When K3MgCdBiO6 (C2) is calculated with HSEsol (remark: without LO-TO splitting), the maximum zone-center phonon frequency (no LO-TO splitting) is 563 cm-1. When gamma-Ge3N4 (Fd-3m, cubic) (+3% uniaxial strain along [111], other dimensions held) is calculated with r2SCAN (remark: without LO-TO splitting), the maximum zone-center phonon frequency (no LO-TO splitting) is 817 cm-1. In experiments on unstrained Ge3N4 (Fd-3m), the highest zone-centre phonon is 854 cm⁻¹ (polycrystal, Raman). When AuPdYMg (F-43m, cubic) is calculated with PET-OMAD-S (machine-learned potential) (remark: without LO-TO splitting), the maximum zone-center phonon frequency (no LO-TO splitting) is 225 cm-1. We ran rev-vdW-DF2 on InGeTe2 (R-3m, rhombohedral) (+1.5% biaxial strain in the (0001) plane) (remark: without LO-TO splitting) and found that its maximum zone-center phonon frequency (no LO-TO splitting) is 138 cm-1. We ran PBEsol on Pd3CaB (P4mm, tetragonal) (+1.5% shear strain between [001] and [110]) (remark: without LO-TO splitting) and found that its maximum zone-center phonon frequency (no LO-TO splitting) is 531 cm-1. We ran PBEsol on Y3Cu3SiGe2 (P-62m) (remark: without LO-TO splitting) and found that its maximum zone-center phonon frequency (no LO-TO splitting) is 281 cm-1. When rhombohedral silver fulminate (AgNCO) is calculated with PBEsol (remark: without LO-TO splitting), the maximum zone-center phonon frequency (no LO-TO splitting) is 2147 cm-1. When AlPtCoMn (F-43m, cubic) is calculated with HSE06 (remark: without LO-TO splitting), the maximum zone-center phonon frequency (no LO-TO splitting) is 291 cm-1. When AlB2N3 (Cm, monoclinic) (at 10 GPa) is calculated with rev-vdW-DF2 (remark: without LO-TO splitting), the maximum zone-center phonon frequency (no LO-TO splitting) is 1333 cm-1. When RbBrF2 (R-3m, rhombohedral) (-2.25% biaxial strain in the (0001) plane) is calculated with vdW-DF-cx (remark: without LO-TO splitting), the maximum zone-center phonon frequency (no LO-TO splitting) is 458 cm-1. We ran r2SCAN on ScLuSi (I4/mmm, tetragonal) (remark: without LO-TO splitting) and found that its maximum zone-center phonon frequency (no LO-TO splitting) is 301 cm-1. When SnScIO6 (P312, trigonal) (-1.2% biaxial strain in the (0001) plane) is calculated with r2SCAN (remark: without LO-TO splitting), the maximum zone-center phonon frequency (no LO-TO splitting) is 657 cm-1. When NbS (P-6m2, hexagonal) is calculated with SevenNet-0 (machine-learned potential) (remark: without LO-TO splitting), the maximum zone-center phonon frequency (no LO-TO splitting) is 271 cm-1. When TaVIr6Al4 (I4/mmm) (+2.4% uniaxial strain along [001]) is calculated with PBEsol (remark: without LO-TO splitting), the maximum zone-center phonon frequency (no LO-TO splitting) is 389 cm-1. We ran r2SCAN on Zn3RuFe2 (P4/mmm, tetragonal) (on the lattice of Fe2RuAl3) (remark: doubtful: it relaxed to a cell whose proportions differ from the given one's by over 8%; without LO-TO splitting) and found that its maximum zone-center phonon frequency (no LO-TO splitting) is 260 cm-1. When Ta3Al2 (P4/mbm) is calculated with EAM (force field) (remark: without LO-TO splitting), the maximum zone-center phonon frequency (no LO-TO splitting) is 386 cm-1. When Ge2BiSbSe5 (Cm, monoclinic) (+1% uniaxial strain along [100]) is calculated with r2SCAN (remark: without LO-TO splitting), the maximum zone-center phonon frequency (no LO-TO splitting) is 208 cm-1. We ran HSE06 on CsFr3Br4F4 (Amm2, orthorhombic) (remark: without LO-TO splitting) and found that its maximum zone-center phonon frequency (no LO-TO splitting) is 284 cm-1. We ran r2SCAN+D3(BJ) on NbTe2IBr (P-1) (remark: without LO-TO splitting) and found that its maximum zone-center phonon frequency (no LO-TO splitting) is 262 cm-1. When LaAgCdSb2 (P3m1) is calculated with PET-OMAD-S (machine-learned potential) (remark: without LO-TO splitting), the maximum zone-center phonon frequency (no LO-TO splitting) is 149 cm-1. When PtRu (P4/mmm, tetragonal) (+5.4% shear strain between [100] and [001]) is calculated with r2SCAN (remark: without LO-TO splitting), the maximum zone-center phonon frequency (no LO-TO splitting) is 221 cm-1. We ran r2SCAN on TiAg2MgSe4 (I-4, tetragonal) (remark: without LO-TO splitting) and found that its maximum zone-center phonon frequency (no LO-TO splitting) is 322 cm-1. When ordered NbOI0.5Br1.5 (P1, triclinic) (+1% uniaxial strain along [010]) is calculated with CHGNet 0.3.0+D3(BJ) (machine-learned potential) (remark: without LO-TO splitting), the maximum zone-center phonon frequency (no LO-TO splitting) is 427 cm-1. When RhSbS (P2_13, cubic) is calculated with r2SCAN (remark: without LO-TO splitting), the maximum zone-center phonon frequency (no LO-TO splitting) is 345 cm-1.